When orthorhombic Cu₃Cl₂Br (Immm) is calculated with GFN1-xTB (tight binding) (remark: without LO-TO splitting), the maximum zone-center phonon frequency (no LO-TO splitting) is 222 cm-1.
We ran GFN1-xTB (tight binding) on hexagonal SiGe (P6̄m2) (biaxially strained by +1.6% in the (101̄0) plane) (remark: without LO-TO splitting) and found that its maximum zone-center phonon frequency (no LO-TO splitting) is 422 cm-1. Measurements on Si0.5Ge0.5 (diamond-type random alloy, Fd-3m) find a highest zone-centre phonon of 490 cm⁻¹ (film, 300 K, Raman scattering).
We ran PET-MAD-S 1.6+D3(BJ) (machine-learned potential) on Ag2In2SeTe3 (C2) (-2.4% biaxial strain in the (001) plane) and found that its strain energy is 5.193 meV atom⁻¹ and its average of the two in-plane principal stresses (tension taken as positive) is -1.133 GPa.
When trigonal MoSeTe (P3̄m1) is calculated with RPBE (remark: doubtful: it includes the strain energy of another functional's geometry), the E_f is -0.36 eV/atom.